MgLaAg2Ga2 (P-3m1) / DFT-PBEsol / density of electronic states g(E) within roughly 0.2 eV on either side of the Fermi level: 0.605 states/eV per atom / Hill-averaged shear modulus G_H: 34.17 GPa / E_Hill: 89.20 GPa / single-crystal elastic constant C11: 142.1 GPa / single-crystal elastic constant C12: 60.61 GPa / single-crystal elastic constant C13: 48.60 GPa
GdSH (P6_3/mmc) / DFT (r2SCAN) / magnetic moment per atom: 2.33 μ_B/atom
Sr2ZrPbO6 (Pm) / DFT (r2SCAN) / D_calc: 4.967 g/cm3 / mean nearest-neighbour distance: 2.105 angstrom / a-axis length: 6.158 angstrom / cell length b: 3.950 angstrom / unit-cell parameter c: 8.329 angstrom / conventional unit cell angle β: 109.9 °
Cr2MoVN4 (P3m1), ε_biax = +0.8% in the (0001) plane / DFT (r2SCAN) / density of electronic states g(E) within roughly 0.2 eV on either side of the Fermi level: 0.523 states/eV per atom / E(ε) − E(0): 2.436 meV/atom / mean biaxial stress (tension positive): 5.582 GPa
TiVC (I4_1md) / r²SCAN+SOC / ΔE_f: -0.63 eV/atom
hexagonal Y2O3 (P-3m1), shear strain of +1.8% between the [0001] and [11-20] directions / DFT (LDA) / calculated E_g: 4.07 eV [measured: unstrained Y2O3 (Ia-3): band gap 5.6 eV (approximate)]
InGa4Sb5 (R3m), ε_biax = +1.2% in the (0001) plane / hybrid DFT (HSE06) / calculated E_g: 0.33 eV
Hf4RuCo (I422) / SOGGA / density of electronic states g(E) within roughly 0.2 eV on either side of the Fermi level: 0.916 states/eV per atom
RbKAuAs (Ama2) / OFR2 / CBM effective mass: 0.34 m_0
SrLaNaSSe2 (Cmcm) / hybrid DFT (HSE06) / ΔE_f: -1.91 eV/atom
Ti2Pt2InBi (I-42d) / hybrid DFT (HSE06) / Γ-point frequency of the computational cell's topmost phonon branch: 256.0 1/cm
KLi2As (Pmmn) / PBEsol+D3(BJ) / Γ-point frequency of the computational cell's topmost phonon branch: 462.8 1/cm
Cu7Al (Fm-3m) / rMS-RPBEl / ΔE_f: -0.11 eV/atom
Be2SeS (Imma) / PBEsol+D3(BJ) / calculated E_g: 4.71 eV
Zr2WTi3 (R-3m) / PET-OMat-S (machine-learned potential) / volume per atom: 18.9 Å³/atom
K4Pd2SO5 (Cm) / hybrid DFT (HSE06) / Γ-point frequency of the computational cell's topmost phonon branch: 537.4 1/cm
CaZn3Te4 (P-4m2) / mBJ / CBM effective mass: 0.23 m_0
CuAl2AsS2 (I-4m2) / DFT (r2SCAN) / calculated E_g: 1.31 eV
LaMoNAs (P4/nmm) / PET-OMat-S (machine-learned potential) (remark: without LO-TO splitting) / ω_max(Γ): 582 1/cm
Sr3CaTa2O9 (P-3m1) / MACE-MPA-0+D3(BJ) (machine-learned potential) / ΔE_f: -3.25 eV/atom
Ca2MgPd2 (Immm), ε_biax = +1.6% in the (001) plane / DFT (r2SCAN) / min. optical phonon freq. at Γ (imag. as negative): 96.18 1/cm
AuCu2Ag (Pmmm) / DFT (LDA) (remark: doubtful: the average over energy may be far from the value at the Fermi level itself, and can even change the other way) / density of electronic states g(E) within roughly 0.2 eV on either side of the Fermi level: 0.287 states/eV per atom
defect chalcopyrite CdIn2Te4 (I-4), at 2 GPa / PET-MAD-S 1.6 (machine-learned potential) / isotropic average of the lattice thermal conductivity tensor at 300 K: 2.794 W/mK / in-plane (⊥ c) lattice thermal conductivity at 300 K: 2.754 W/mK / lattice thermal conductivity in the c direction at 300 K: 2.873 W/mK / average lattice thermal conductivity of the isotopically pure crystal at 300 K: 2.829 W/mK [measured: CdIn2Te4 (I-4) at ambient pressure: thermal conductivity 1.2 W/(m K) (300 K)]
Sn2Se5 (C2/m) / DFT (r2SCAN) / min. optical phonon freq. at Γ (imag. as negative): -88.82 1/cm